How well do first-principles methods describe NaAlSi2O6 jadeite?

Mean speed of sound
- calculated, r²SCAN: 5.71 km/s
- measured: 5.578 km/s (measured elastic constants)